First-principles data

## tetragonal zirconium titanate in P-421m, tetragonal
HSE12 results
calculated band gap: 4.43 eV
measured: ZrTiO4 (alloy, Pbcn): band gap = 3.65 eV (diffuse reflectance at room temperature)

## Sr2Au3Ag in Cm, (010) surface, 7.1 Å film
r2SCAN+SOC results
electronic DOS in a window of about ±0.2 eV centered on the Fermi energy: 0.381 states/eV per atom

## monoclinic Cd2S5Zn3 in Cm, monoclinic, neutral V_Cd center (site 1 of 2), 30-atom cell
SOGGA11 results
remark: doubtful: the moment doesn't fit the electron count, so bands are partly filled on this k-mesh
net spin magnetisation per cell: 0.581 μ_B
largest on-site spin moment: 0.090 μ_B

## rhombohedral Cl2Lu2Pb in R-3m, rhombohedral, 2D sheet, 2 layers
HSE03 results
EA: 3.27 eV

## monoclinic CSi8Sn in Cm, monoclinic
PBEsol results
ΔE_f: 0.19 eV atom⁻¹

## rhombohedral As4Ga2In3Sb in R3m, rhombohedral
PET-OMat-S (machine-learned potential) results
ΔE_f: -0.20 eV atom⁻¹

## Ag4PdSn, (100) thin film, about 9 Å thick (on the ordered crystal's own axes)
PBEsol results
calculated band gap: 0.00 eV

## La2PdAl6 in P-3m1
PBEsol results
remark: without LO-TO splitting
maximum zone-center phonon frequency (no LO-TO splitting): 292 1/cm